Crystal & Space group & Case & Theory & Magnetization M [μB/atom] & expt. \\
\hline
Au3 Fe2 Ir2 Pt1 & Pmmm & under biaxial strain of -1.6% in the (010) plane & PBEsol & 1.05 & - \\
CsOsF6 (caesium hexafluoroosmate(V)) & R-3m & +1% [1-100] uniaxial strain & r2SCAN & 0.38 & - \\
Ba2 Mn1 O6 Ta1 & Fm-3m & at the lattice parameters of Ba2YbTaO6 & r2SCAN & 0.40 & - \\
Sr3Cu2Fe2O5S2 & I4/mmm & - & OFR2 & 0.60 & - \\
YFe2Sn2 & I4/mmm & on the lattice of YPd2Sn2 & r2SCAN+SOC & 1.09 & - \\
CoGeO3 (cobalt metagermanate) & R32 & - & AM05 & 0.60 & - \\
pyrochlore Lu2V2O7 & Fd-3m & - & PBEsol & 0.18 & net moment 0.176 μB/atom (at 5 K, by magnetisation measurements, on a polycrystal) \\
Al1 Mn1 Pd1 Pt1 & F-43m & under 4 GPa & LDA & 0.99 & - \\